Simulation summary

crystal  symmetry  system  theory  remark  result  observed
HfPdSi  Pnma  -  r²SCAN  -  a-axis lattice constant 6.566 Å; lattice constant b 3.867 Å; cell length c 7.556 Å; crystallographic density Dx 10.84 g/cm³; ⟨dNN⟩ 2.561 Å  a = 6.57, b = 3.874, c = 7.565 Å (diffraction, on the paper's own axes)
LaNiGe  P-6m2  -  r²SCAN  -  a-axis lattice constant 4.129 Å; cell length c 4.320 Å; crystallographic density Dx 7.033 g/cm³; ⟨dNN⟩ 2.662 Å  -
LaPd2Al  R-3m  -  r²SCAN  -  a-axis lattice constant 4.385 Å; cell length c 15.07 Å; crystallographic density Dx 7.520 g/cm³; ⟨dNN⟩ 2.736 Å  -
InAl2B2N5  Imm2  -3% uniaxial strain along [001]  HSE06  -  a-axis lattice constant 2.935 Å; lattice constant b 14.52 Å; cell length c 4.235 Å; crystallographic density Dx 4.792 g/cm³; ⟨dNN⟩ 1.707 Å; shortest N–X distance (X in the first shell) 1.575 Å  -
In3Ga2AsSb4  R3m  -  r²SCAN  -  a-axis lattice constant 4.456 Å; cell length c 54.63 Å; crystallographic density Dx 5.546 g/cm³; ⟨dNN⟩ 2.668 Å; shortest In–X distance (X in the first shell) 2.701 Å; largest In–ligand distance in the first coordination shell 2.846 Å  -
CaMgZnAl  F-43m  at 1.5 GPa  r²SCAN  -  a-axis lattice constant 6.891 Å; crystallographic density Dx 3.182 g/cm³; ⟨dNN⟩ 2.984 Å; shortest Zn–X distance (X in the first shell) 2.984 Å; largest Zn–ligand distance in the first coordination shell 2.984 Å; relative volume change -3.013 %  -
CaHfN2  R-3m  -  r²SCAN  -  a-axis lattice constant 3.274 Å; cell length c 16.76 Å; crystallographic density Dx 7.894 g/cm³; ⟨dNN⟩ 2.293 Å  -
Ga4P3As  P3m1  -  r²SCAN  -  a-axis lattice constant 3.880 Å; cell length c 12.80 Å; crystallographic density Dx 4.447 g/cm³; ⟨dNN⟩ 2.375 Å; shortest P–X distance (X in the first shell) 2.365 Å; largest P–ligand distance in the first coordination shell 2.374 Å  -
Rh2PtSn  P4/mmm  -  r²SCAN  -  a-axis lattice constant 4.003 Å; cell length c 3.860 Å; crystallographic density Dx 13.95 g/cm³; ⟨dNN⟩ 2.781 Å  -
InGa2P3  I-4m2  2 GPa  r²SCAN  -  a-axis lattice constant 3.920 Å; cell length c 16.76 Å; crystallographic density Dx 4.478 g/cm³; ⟨dNN⟩ 2.382 Å; shortest In–X distance (X in the first shell) 2.504 Å; largest In–ligand distance in the first coordination shell 2.504 Å  -
RbK2F3  Immm  -  r²SCAN  doubtful: two programs disagree under PBEsol  a-axis lattice constant 3.697 Å  -
Ba2LaTaO6  C2/m  5 GPa  HSE06  -  a-axis lattice constant 10.38 Å; lattice constant b 6.004 Å; cell length c 6.097 Å; crystallographic density Dx 7.381 g/cm³; ⟨dNN⟩ 2.153 Å; shortest La–X distance (X in the first shell) 2.354 Å  -
LaOsSi3  Fmm2  -  r²SCAN  doubtful: the k-mesh, or the interpolation on it, may be too coarse  a-axis lattice constant 6.051 Å; lattice constant b 6.066 Å  -
3R-TaS2  R3m  -  r2SCAN+D3(BJ)  -  a-axis lattice constant 3.319 Å; cell length c 18.32 Å; crystallographic density Dx 6.985 g/cm³; ⟨dNN⟩ 2.466 Å; shortest S–X distance (X in the first shell) 2.465 Å; largest S–ligand distance in the first coordination shell 2.467 Å  a = 3.32, c = 17.9 Å (3R); TaS2 (phase not stated): density = 6.86 g/cm³
Cd5SnS4Se2  P-3m1  -  r²SCAN  -  a-axis lattice constant 3.957 Å; cell length c 19.33 Å; crystallographic density Dx 6.125 g/cm³; ⟨dNN⟩ 2.779 Å  -
KSnS3  P-1  -  r²SCAN  -  a-axis lattice constant 6.640 Å; lattice constant b 6.702 Å; cell length c 7.774 Å; crystallographic density Dx 3.016 g/cm³; ⟨dNN⟩ 2.521 Å; shortest S–X distance (X in the first shell) 2.096 Å  -